DFT results

BaSrCuP<sub>2</sub> (#36) was studied in r2SCAN, where its volume equals 27.2 Å³/atom.

Cr3Rh13 (Amm2) (at 8 GPa) was studied in PBEsol (remark: doubtful), where its longest distance from Rh to its first shell of neighbours equals 2.716 Å and its change in volume equals -2.669 %.

SnGe (#12) was studied in LDA, where its calculated band gap equals 0.00 eV.

FeAuPdMn (#119) was studied in LDA, where its magnetic moment equals 0.21 μB/atom.

Within AM05, Ru<sub>2</sub>Ga<sub>2</sub>Ge (#164) (with the lattice vectors of Co<sub>2</sub>Ga<sub>2</sub>Ge) is found to have a density of states within about 0.2 eV of the Fermi level of 0.411 states/eV per atom.

GaAsO4 (P21/c) was studied in rSCAN, where its hole mass (harmonic mean over directions) equals 1.378 m_e.

Within PBEsol, CaYSe<sub>2</sub> (#123) is found to have a volume of 23.8 Å³/atom.

Within r²SCAN+D3(BJ), C<sub>16</sub>H<sub>6</sub>Cl<sub>2</sub>N<sub>4</sub> (#14) (under an applied pressure of 1.5 GPa) is found to have a volume of 10.2 Å³/atom. Experimentally, C16H6Cl2N4 (P21/c) at ambient pressure has a volume of 11.69 Å³/atom (296 K, diffraction).

AlB2N2P (P3m1) was studied in PBEsol, where its volume equals 9.4 Å³/atom.

Mn<sub>2</sub>Ir<sub>4</sub>GaAl (#123) was studied in PBEsol, where its volume equals 13.5 Å³/atom.

Within rev-vdW-DF2, SnPtS4 (P3m1) is found to have a lowest optical phonon at the zone centre (negative if imaginary) of 30.40 cm⁻¹.

Within MVS, HfVSe<sub>3</sub>Te (#6) (in the ferromagnetic phase) is found to have a magnetic moment of 0.20 μB/atom.

Within PBEsol, MoCu<sub>3</sub>S<sub>4</sub> (#111) is found to have a density of states within about 0.4 eV of the Fermi level of 0.414 states/eV per atom and an energy relative to the P-43m order of 53.65 meV/atom.

Within HSE06, In2W3O12 (Pbcn) (-1.5% biaxial strain in the (001) plane) is found to have a volume of 18.7 Å³/atom. In the lab, unstrained In2W3O12 (Pbcn) shows a volume of 18.38 Å³/atom (diffraction).

Within PET-MAD-S 1.6+D3(BJ) (machine-learned potential), Ag<sub>2</sub>TiF<sub>6</sub> (silver hexafluorotitanate) (#162) (remark: doubtful: the cell is unstable against strain in DFT) is found to have an elastic constant C11 of 71.46 GPa, an elastic constant C12 of 59.87 GPa, an elastic constant C13 of 67.78 GPa, an elastic constant C33 of 84.54 GPa and an elastic constant C44 of 6.59 GPa.

Within r2SCAN, Hf2Ir2CoNiAl2 (P-4m2) (-2% uniaxial strain along [100]) is found to have a lattice constant c of 6.282 Å, a density of 12.90 g/cm³, a mean distance to the nearest neighbour of 2.649 Å, a shortest distance from Ni to its first shell of neighbours of 2.647 Å, a longest distance from Ni to its first shell of neighbours of 2.714 Å and a mean transverse strain of 0.685 %.

CoNi<sub>5</sub> (#189) (+1% (0001) biaxial strain) was studied in PBEsol, where its density of states within about 0.2 eV of the Fermi level equals 1.545 states/eV per atom, its spin polarisation near the Fermi level equals -79.57 %, its largest spin moment on one atom equals 1.796 μB, its energy relative to the unstrained cell equals 2.642 meV/atom and its mean in-plane stress, positive in tension equals 4.195 GPa.

In<sub>3</sub>S<sub>4</sub> (#12) was studied in revTPSS (remark: doubtful: it includes the strain energy of another functional's geometry), where its formation energy equals -0.52 eV/atom.

Within r2SCAN, Ti<sub>2</sub>Al<sub>7</sub> (#69) is found to have a lattice constant a of 5.041 Å, a lattice constant b of 8.983 Å, a lattice constant c of 12.63 Å, a density of 3.306 g/cm³ and a mean distance to the nearest neighbour of 2.596 Å.

Within r2SCAN, an atomically thin sheet of GeSeTe (biaxial in-plane strain ε = -1%) (remark: doubtful) is found to have a work function of 5.26 eV.

CaMg<sub>5</sub>As<sub>4</sub> (#164) (+2% (0001) biaxial strain) was studied in PBEsol (remark: doubtful: the k-points may have missed a band edge, or a crossing of bands), where its electron effective mass equals 0.39 m_e.

Tl<sub>2</sub>MnSnTe<sub>4</sub> (#121) (+2% biaxial (001) strain at constant perpendicular cell length) was studied in GW (G₀W₀@r²SCAN), where its calculated band gap equals 1.24 eV.

Sc3Ru2Ga (P4/mmm) (+2% biaxial strain in the (001) plane, other dimensions held) was studied in LDA, where its density of states within about 0.2 eV of the Fermi level equals 0.516 states/eV per atom.

Within PBEsol, V<sub>3</sub>PtB<sub>4</sub> (#47) (-3% (001) biaxial strain) is found to have a density of states within about 0.2 eV of the Fermi level of 0.772 states/eV per atom, an energy relative to the unstrained cell of 19.51 meV/atom and a mean in-plane stress, positive in tension of -10.57 GPa.

Within PBEsol, FeCo<sub>5</sub>Li<sub>2</sub> (#139) is found to have a calculated band gap of 0.00 eV.

Sn<sub>4</sub>S<sub>4</sub>SeTe<sub>3</sub> (#156) was studied in HSE06+D3(BJ), where its density of states within about 0.4 eV of the Fermi level equals 0.166 states/eV per atom.

Nb<sub>8</sub>Co (#139) was studied in r2SCAN, where its volume equals 17.1 Å³/atom.

Ca<sub>2</sub>Sc<sub>2</sub>O<sub>5</sub> (#123) was studied in PBEsol, where its volume equals 13.3 Å³/atom.

MnPd2Co3 (C2/m) was studied in r2SCAN, where its calculated band gap equals 0.00 eV.

Within PBEsol, Ti<sub>5</sub>Te<sub>6</sub>Se<sub>2</sub> (#12) is found to have a density of 6.243 g/cm³, a mean distance to the nearest neighbour of 2.623 Å, a lattice constant a of 12.46 Å, a lattice constant b of 7.608 Å, a lattice constant c of 8.898 Å and a β of the conventional cell of 132.8 °.

Within r2SCAN, Zr<sub>3</sub>MnAl<sub>3</sub>Si<sub>2</sub> (#189) is found to have a bulk modulus of 136 GPa.

Within r2SCAN, V3NbHf2N6 (P3m1) (on the lattice of Cr3NbHf2N6) is found to have a calculated band gap of 0.00 eV.